Calculated properties

Task: estimate the HSE06@PBE result for a neutral Si-on-Ge antisite in GeSiO4 (Pc) (24-atom cell).
Answer: calculated width of the largest electronic gap close to E_F 6.625 eV and calculated gap between the highest occupied and lowest unoccupied levels 6.625 eV

Experimentally, V2O5 (Pmmn) has a band gap of 2.34 eV.
Task: estimate the DD-RSH-CAM result for alpha-V2O5.
Answer: calculated width of the largest electronic gap close to E_F 4.723 eV and calculated gap between the highest occupied and lowest unoccupied levels 4.723 eV

Experimentally, undoped BiS2 (C2/m) has an optical gap of 1.1 eV (at an unstated temperature, by UV-Vis-NIR spectroscopy).
Q: What does mBJ give for Te_S (site 4 of 4) in BiS2 (C2/m) (substitution level 1/24)?
A: The calculated width of the largest electronic gap close to E_F is 1.691 eV and the calculated gap between the highest occupied and lowest unoccupied levels is 1.691 eV.

Task: estimate the B3LYP result for Hf_Y in ScY3O6 (R-3) (substitution level 1/12).
Answer: calculated width of the largest electronic gap close to E_F 4.620 eV, calculated gap between the highest occupied and lowest unoccupied levels 1.461 eV, net spin magnetization integrated over the cell 1 μB and maximum site-projected spin moment 0.206 μB

Experimentally, Cs2MnCl4 (α (low-temperature, K2NiF4 type), I4/mmm) has an ordered moment of 4.9 μB (for Mn, 4.2 K, neutron diffraction).
Q: What does HSE06 give for Cs2MnCl4 (C2/m)?
A: The calculated width of the largest electronic gap close to E_F is 5.419 eV, the calculated gap between the highest occupied and lowest unoccupied levels is 5.419 eV and the maximum site-projected spin moment is 4.516 μB.

Task: estimate the evGW0@r²SCAN result for Zn3Mg3S4Se2 (Cm).
Answer: calculated width of the largest electronic gap close to E_F 3.819 eV and calculated gap between the highest occupied and lowest unoccupied levels 3.819 eV

Task: estimate the r2SCAN result for Vac_Se^{0} (site 1 of 3) in SnGe4Se3Te2 (Cm) (simulation box of 30 atoms).
Answer: calculated width of the largest electronic gap close to E_F 0.257 eV and calculated gap between the highest occupied and lowest unoccupied levels 0.000 eV

Q: What does TM give for Mg_i^{0} in AgMg2O6I (R3) (simulation box of 40 atoms)?
A: The calculated width of the largest electronic gap close to E_F is 1.013 eV and the calculated gap between the highest occupied and lowest unoccupied levels is 0.862 eV.